DFT results

Formula & Symmetry & Case & Theory & Remark & Result & experiment \\
\hline
monoclinic ordered Mg0.75Zn0.25S & C2/m & under biaxial strain of -2.4% in the (010) plane & HSE06@PBE & - & calculated minimum direct energy gap 2.943 eV & - \\
C15 ZrCr2 & Fd-3m & - & DFT-r2SCAN & - & density of electronic states g(E) within roughly 0.2 eV on either side of the Fermi level 0.560 states/eV per atom & - \\
tetragonal Ba1 O6 Sr1 Ti2 & P4/mmm & (001) plane strained biaxially by +2%, remaining dimensions unchanged & rev-vdW-DF2 & - & calculated bandgap energy 1.68 eV & Ba0.5Sr0.5TiO3 (alloy, Pm-3m): optical gap 3.96 eV (film) \\
orthorhombic Bi1 O4 V1 & Pbcn & - & DFT-PBE & - & mean atomic volume 13.8 Å3/atom & volume 13.44 Å³/atom (diffraction) \\
Zn4GeSiO8 & P3m1 & - & AM05 & - & calculated minimum direct energy gap 1.953 eV & - \\
MgSiNSb & P3m1 & +2% uniaxial strain along [0001] & RPBE & without LO-TO splitting & highest Γ-point phonon frequency 820 cm⁻¹ & - \\
cubic PdSe2 & - & under biaxial strain of +1.5% in the (110) plane & DFT-r2SCAN & - & density of electronic states g(E) within roughly 0.4 eV on either side of the Fermi level 0.565 states/eV per atom; elastic strain energy 2.742 meV per atom; average in-plane normal stress (+ tensile, − compressive) 1.444 GPa & - \\
orthorhombic Al1 B5 N6 & Amm2 & - & DFT (LDA) & doubtful: it includes the strain energy of another functional's geometry & formation energy -1.22 eV per atom & - \\